{"compound": "orthorhombic SnTi2Ba3O9", "space_group": "Cmmm, #65", "system": "-3% biaxial strain parallel to (001)", "method": "r²SCAN", "remark": "doubtful", "electron effective mass [m₀]": 1.71}
{"compound": "A15-type V3Ge", "system": "-0.75% uniaxial strain parallel to [001]", "method": "GGA-PBE", "volume per atom [Å³/atom]": 13.5, "expt.": "unstrained V3Ge (Pm-3n): volume 13.65 Å³/atom (diffraction)"}
{"compound": "PtNi3Si4", "space_group": "Pm", "system": "+2.25% shear strain between [100] and [010]", "method": "SevenNet-l3i5 (machine-learned potential)", "energy relative to the unstrained structure [meV per atom]": 1.547, "tangential stress [GPa]": 1.697}
{"compound": "Re3B", "space_group": "Cmcm", "system": "-0.75% biaxial strain in the (001) plane", "method": "GGA-PBE", "calculated band gap [eV]": 0.00, "expt.": "unstrained Re3B (Cmcm): band gap 0 eV (a metal, no gap)"}
{"compound": "orthorhombic Nb3HfO8", "space_group": "Immm, #71", "method": "PW91", "DOS near EF (about ±0.4 eV) [states/eV per atom]": 0.490}
{"compound": "triclinic MoKS2", "space_group": "P-1, #2", "system": "-1% uniaxial strain parallel to [100]", "method": "GGA-PBEsol", "volume per atom [Å³/atom]": 18.9}
{"compound": "cubic ordered Si0.625Ge0.375", "space_group": "P-43m, #215", "method": "r²SCAN", "volume per atom [Å³/atom]": 21.0}
{"compound": "trigonal ScGe2SbTe5", "space_group": "P3m1, #156", "method": "MACE-MPA-0 (machine-learned potential)", "remark": "doubtful: it includes the strain energy of another functional's geometry", "formation enthalpy [eV per atom]": -0.42}
{"compound": "rhombohedral PbSi4C3Ge2", "space_group": "R3m, #160", "system": "at 2 GPa", "method": "r2SCAN+rVV10", "DOS near EF (about ±0.2 eV) [states/eV per atom]": 0.144}
{"compound": "rhombohedral Cs2O (dicesium oxide)", "space_group": "R-3m, #166", "system": "strained +4.5% in shear between [0001] and [1-100]", "method": "GGA-PBE", "electron effective mass [m₀]": 0.39}
{"compound": "trigonal ordered Ga0.75Al0.25As0.75Sb0.25", "space_group": "P3m1, #156", "method": "GFN1-xTB (tight binding)", "B0 [GPa]": 59}
{"compound": "PtNi5", "space_group": "Pmmm", "method": "r²SCAN", "DOS near EF (about ±0.2 eV) [states/eV per atom]": 1.236, "spin polarization around the Fermi energy [%]": -73.12, "largest on-site spin moment [Bohr magnetons]": 0.807}
{"compound": "hexagonal Pb3Si3P8", "space_group": "P-6, #174", "method": "DFT-LDA", "remark": "doubtful: it includes the strain energy of another functional's geometry", "formation enthalpy [eV per atom]": 0.34}
{"compound": "hexagonal close-packed aluminium", "system": "starting from hexagonal close packing", "method": "r²SCAN", "volume per atom [Å³/atom]": 15.9, "expt.": "Al (Fm-3m): volume 16.41 Å³/atom (diffraction)"}
{"compound": "trigonal PbAg2AsI", "space_group": "P3m1, #156", "method": "GGA-PBE", "elastic Debye temperature θD [K]": 137.1}
{"compound": "YAlN2", "space_group": "P3m1", "method": "GGA-PBEsol", "volume per atom [Å³/atom]": 14.0}
{"compound": "GaBAs2", "space_group": "P-4m2", "system": "on the lattice of AlBAs2", "method": "GGA-PBE", "c33 [GPa]": 168.0, "c44 [GPa]": 75.48, "Hill-averaged Poisson ratio": 0.201, "aggregate compressional wave velocity VP [km s⁻¹]": 5.758, "vt (polycrystal) [km s⁻¹]": 3.523, "elastic Debye temperature θD [K]": 437.6}
{"compound": "ordered Sn0.5Ge0.5Te", "system": "sheet", "method": "HSE06@PBE", "calculated minimum direct band gap [eV]": 1.132}
{"compound": "orthorhombic VTiSi4", "space_group": "Amm2, #38", "method": "PET-OMat-S (machine-learned potential)", "volume per atom [Å³/atom]": 13.7}
{"compound": "σ-AlTa2", "space_group": "P42/mnm, #136", "system": "-1% uniaxial strain parallel to [110]", "method": "GGA-PBEsol", "average Poisson strain [%]": 0.269}
{"compound": "cubic Cu2O (red copper oxide)", "space_group": "Pn-3m, #224", "method": "DFT-LDA", "volume per atom [Å³/atom]": 12.1, "expt.": "volume 12.96 Å³/atom (diffraction)"}
{"compound": "rhombohedral Al2PbCeO6", "space_group": "R32, #155", "system": "-3.6% biaxial strain parallel to (0001), zero out-of-plane strain", "method": "SevenNet-l3i5 (machine-learned potential)", "energy relative to the unstrained structure [meV per atom]": 42.34, "average in-plane stress (tensile positive) [GPa]": -18.16}
{"compound": "monoclinic ZnSb4", "space_group": "P21/c, #14", "method": "GGA-PBE", "remark": "doubtful", "DOS near EF (about ±0.2 eV) [states/eV per atom]": 0.126}
{"compound": "VCuI2F", "space_group": "C2/m", "system": "at 6 GPa", "method": "r²SCAN", "calculated band gap [eV]": 0.19}